First-principles data

A Pt substitutional on Cr (Pt$_{\mathrm{Cr}}$) in rock-salt chromium(III) nitride (space group Fm-3m) (1 in 16) was studied in DFT-HSE06 (remark: not the ground state), where its density of states N(E) averaged over approximately E$_{F}$ ± 0.4 eV equals 0.072 states/eV per atom, its spin polarization P close to the Fermi level equals 32.18 %, its total magnetic moment per cell equals 45.91 Bohr magnetons and its maximum local spin moment equals 2.753 Bohr magnetons.
V substituting for Sn in SrCaSn2O6 (space group Pmn21) (1 in 8) was studied in DFT-r2SCAN, where its total magnetic moment per cell equals 1 Bohr magnetons and its maximum local spin moment equals 0.857 Bohr magnetons.
Within SevenNet-l3i5 (machine-learned potential), a Na substitutional on Sr (Na$_{\mathrm{Sr}}$) in Sr$_{2}$RuZnO$_{6}$ (space group C2/m) (1 in 8) is found to have a substitution energy E$_{sub}$ of 3.94 eV.
Within MACE-MPA-0 (machine-learned potential), WAlO$_{4}$ (space group C2/m) (remark: doubtful) is found to have a mean atomic volume of 10.6 Å³/atom. Experiment gives WAlO4 (C2/m) a volume of 9.78 Å³/atom (diffraction).
A sheet of NbMoSe$_{2}$Te$_{2}$ (space group Cm) (2 layers) was studied in rev-vdW-DF2 (remark: doubtful), where its vacuum work function equals 5.12 eV.
ordered PtS$_{1.5}$Se$_{0.5}$ (space group C2/m) was studied in rev-vdW-DF2, where its formation energy equals -0.43 eV atom⁻¹.
Within mBEEF, a Sr substitutional on Ba (Sr$_{\mathrm{Ba}}$) (6-fold site) in Ba$_{3}$SeO$_{6}$ (space group R-3) (1 in 9) is found to have a substitution energy E$_{sub}$ of -0.58 eV.
CdHg$_{2}$S$_{3}$ (space group Cmc2$_{1}$) was studied in DFT-r2SCAN, where its mean atomic volume equals 25.8 Å³/atom.
The (100) facet of La$_{2}$Ni$_{2}$Ga (space group Cmmm) (9.8 Å film) was studied in PET-OMat-S (machine-learned potential), where its E$_{surf}$ equals 0.96 J/m².
Within DFT (LDA), sudovikovite (platinum(IV) selenide) is found to have a density of states N(E) averaged over approximately E$_{F}$ ± 0.4 eV of 0.280 states/eV per atom.
A neutral Mg interstitial (Mg$_{\mathrm{i}}$) in Mg$_{2}$Cd$_{2}$Zn$_{3}$S$_{7}$ (space group P1) (28-atom cell, from the pure elements) was studied in DFT-PBEsol, where its formation energy E$_{f}$ equals 1.30 eV.
Within DFT (LDA), a sheet of niobium oxydibromide (space group P-1) (2 layers) is found to have an effective mass of electrons of 0.63 m0.